Calculated properties

Calculations on stishovite (silicon dioxide) [P42/mnm] with r2SCAN yield a mean atomic volume of 7.8 Å³/atom. When SiO2 (P42/mnm) is measured, the volume is 7.79 Å³/atom (diffraction).
Calculations on Sr4Ca4Co7FeO24 [Cm] with r2SCAN+U yield a formation enthalpy of -1.91 eV atom⁻¹.
With r2SCAN, we obtain for CeZnAsN [R-3m] a mean atomic volume of 18.2 Å³/atom.
With r2SCAN, we obtain for Sc3Ru2Si4 [C2/m] an unscreened Drude ħω_p of 2.93 eV, a smallest principal Drude plasma energy ħω_p of 2.13 eV, a lowest-energy plasmon of 17.92 eV, an opaque-surface solar absorptance α_sol of 48 %, a visible light transmittance of a 10 nm film of 26 % and a width of the energy range where the principal components of Re ε differ in sign of 0.00 eV.